crystal	space group	system	method	remark	result	expt.
Rb2Cu2Ti2P3N	Fmm2	-	rev-vdW-DF2+U	doubtful: it includes the strain energy of another functional's geometry	E_mix (ref. RbCuTiN2 and RbCuTiP2, both P-4m2) -23.67 meV/atom	-
tungsten titanium oxide (WTiO4)	I-4m2	-	PBE	-	DOS near EF (about ±0.2 eV) 0.333 states/eV per atom	-
tungsten chromium silicide (WCr2Si6)	C222	(001) surface plane, 19.2 Å thick film	r²SCAN	doubtful: it includes the strain energy of another functional's geometry	surface energy 1.95 J/m2	-
Ba2SrSnHf4O12	I4/mmm	-	PBEsol	doubtful: it includes the strain energy of another functional's geometry	formation enthalpy -3.15 eV/atom	-
ordered PbTe0.5Se0.5	-	two-dimensional crystal	PBE	-	formation enthalpy -0.39 eV/atom	-
GaAlO3	Cm	-	vdW-DF-C09	-	calculated band gap 2.91 eV	GaAlO3 (alloy, R-3c): band gap 6.45 eV (film, XPS energy-loss onset)
Hf5SiN8	R-3m	-	SevenNet-l3i5 (machine-learned potential)	-	volume 12.4 Å³ per atom	-
SnS2 (tin(IV) sulfide)	-	neutral S on the Sn site in a sheet, 36-atom simulation cell	PBE	-	out-of-plane distance between the outermost atoms 2.950 Å; mean outward NN displacement Δr around the defect -0.114 Å; displacement d_max of the most displaced host atom 0.119 Å	-